Within GGA-PBE, orthorhombic LiGaAsCl [I2_12_12_1, #24] (-1% biaxial strain in the (010) plane) is found to have an energy difference ΔE with respect to the unstrained lattice of 0.787 meV atom⁻¹ and an average in-plane stress (tensile positive) of -0.409 GPa.
Within GGA-PBEsol, hexagonal HfNb5N6 [P-6m2, #187] (+1.2% uniaxial strain along [11-20]) is found to have a volume of 10.6 Å³ per atom.
Within mBJ, tetragonal Sc2AsPO8 [I-4m2, #119] (+1.5% biaxial strain in the (001) plane) (remark: doubtful: the k-points may have missed a band edge, or a crossing of bands) is found to have an effective mass of electrons of 1.05 m_e.
Within r2SCAN+rVV10, cubic CoNi [Pm-3m, #221] is found to have a volume of 10.8 Å³ per atom.
cubic CoNi3Si8 [Pm-3m, #221] was studied in LAK (remark: doubtful), where its DOS near EF (about ±0.4 eV) equals 0.133 states/eV per atom.
rhombohedral AlPN2 [R3m, #160] was studied in LDA (remark: doubtful), where its effective mass of electrons equals 0.44 m_e.
Within PBE+D3(BJ), trigonal NbWMo2S8 [P3m1, #156] (+0.75% uniaxial strain along [1-100]) is found to have a volume of 17.7 Å³ per atom.
monoclinic Tl2ZnCl4 [P2_1, #4] was studied in LDA (remark: doubtful: it relaxed to a cell whose proportions differ from the given one's by over 8%), where its effective mass of electrons equals 0.52 m_e.
Lu2CaS4 [Fd-3m] was studied in GGA-PBE, where its theoretical smallest valence-to-conduction band gap at the same k-point equals 2.684 eV.
Within GGA-PBEsol, rhombohedral NaVO2 [R-3m, #166] (+3% biaxial strain in the (001) plane) (remark: not the ground state) is found to have a minimum optical phonon frequency ω_min at the Γ point (imaginary modes negative) of 180.3 cm-1.
Within GGA-PBEsol, trigonal IrCo2Si6 [P-3m1, #164] is found to have a DOS near EF (about ±0.2 eV) of 0.320 states/eV per atom.
Within LDA, orthorhombic CuZnInSb2 [Pmmm, #47] (at 6 GPa) is found to have a theoretical bandgap of 0.00 eV.
Within SCAN, monoclinic HfWO5 [C2, #5] is found to have an effective mass of electrons of 2.25 m_e.
Within GGA-PBE, tetragonal ordered W0.5Mo0.5Ge0.5Si1.5 [P4mm, #99] (+2.4% biaxial strain in the (001) plane) is found to have a DOS near EF (about ±0.4 eV) of 0.149 states/eV per atom, an energy difference ΔE with respect to the unstrained lattice of 21.41 meV atom⁻¹ and an average in-plane stress (tensile positive) of 9.874 GPa.
Within MS2, an isolated sheet of TaS2 (-0.75% biaxial strain in its plane) is found to have a DOS near EF (about ±0.2 eV) of 0.731 states/eV per atom, an energy difference ΔE with respect to the unstrained lattice of 1.986 meV atom⁻¹ and an average in-plane stress (tensile positive) of -1.289 N/m.
Within LDA, TaNb4N5 [Amm2] (+0.8% biaxial strain in the (001) plane) is found to have a DOS near EF (about ±0.2 eV) of 0.107 states/eV per atom.
Within LDA, tetragonal La2AlRuS6 [P4/mmm, #123] is found to have a DOS near EF (about ±0.2 eV) of 0.486 states/eV per atom and a spin polarization around the Fermi energy of -12.32 %.
An isolated sheet of BiSbTe3 was studied in PBEsol+D3, where its electron affinity equals 4.31 eV.
Within PET-OMat-S (machine-learned potential), cubic Ti4Co7Ge6 [Im-3m, #229] (at 6 GPa) is found to have a volume of 12.8 Å³ per atom.
Within GGA-PBEsol, tetragonal ordered Hf0.75Ti0.25O2 [P4/mmm, #123] (on the lattice of Hf3ZrO8) (remark: doubtful) is found to have a direction-averaged hole mass mh (harmonic mean) of 0.638 m_e.
Within r2SCAN+rVV10, monoclinic ordered W0.5Mo0.5S0.75Se1.25 [Cm, #8] (-1% biaxial strain in the (100) plane) is found to have a theoretical bandgap of 1.00 eV.
Within GGA-PBEsol, AlGaN2 [R-3m] is found to have an enthalpy of formation of -0.74 eV/atom.
Within GGA-PBE, monoclinic Ag3Cu3Sn2 [Pm, #6] (-2% biaxial strain in the (100) plane) is found to have a DOS near EF (about ±0.2 eV) of 0.288 states/eV per atom, an energy difference ΔE with respect to the unstrained lattice of 4.349 meV atom⁻¹ and an average in-plane stress (tensile positive) of -2.203 GPa.
monoclinic Cu3In2AlO6 [C2/m, #12] (+2% biaxial strain in the (001) plane) was studied in SevenNet-0 (machine-learned potential), where its volume equals 13.2 Å³ per atom.
Within LDA, monoclinic ordered ZrSe1.5Te0.5 [Cm, #8] (+1% biaxial strain in the (100) plane) is found to have a DOS near EF (about ±0.2 eV) of 0.127 states/eV per atom, an energy difference ΔE with respect to the unstrained lattice of 1.735 meV atom⁻¹ and an average in-plane stress (tensile positive) of 1.141 GPa.
tetragonal Rb2CaH4 [I4/mmm, #139] (-1% biaxial strain in the (110) plane) was studied in PET-MAD-S 1.6 (machine-learned potential), where its volume equals 20.9 Å³ per atom. Measurements on unstrained Rb2CaH4 (I4/mmm) find a volume of 21.57 Å³/atom (diffraction).
Within LDA, monoclinic ZrO2 is found to have a theoretical smallest valence-to-conduction band gap at the same k-point of 3.522 eV. In the lab, it shows a smallest direct gap of 5.3 eV (monoclinic, electron energy loss spectroscopy).
cubic MoPtSi [F-43m, #216] (on the lattice of MoNiSi) was studied in GGA-PBE, where its nearest-neighbor distance averaged over all atoms equals 2.426 Å and its mean Pt-site bond distance (CN = 8) equals 2.426 Å.
Within PBE+D3(BJ), trigonal VMoSe2Te2 [P3m1, #156] is found to have a volume of 21.6 Å³ per atom.
Within LDA, monoclinic HfSi5N8 [Pm, #6] is found to have a direction-averaged hole mass mh (harmonic mean) of 1.169 m_e.
Within GGA-PBEsol, rhombohedral Co2Au3 [R-3m, #166] is found to have a theoretical bandgap of 0.00 eV.
A sheet of HfZrN2Br2 (+6% uniaxial strain in its plane, at right angles to a shortest lattice vector, other dimensions held) was studied in r²SCAN (remark: doubtful), where its electron affinity equals 4.51 eV.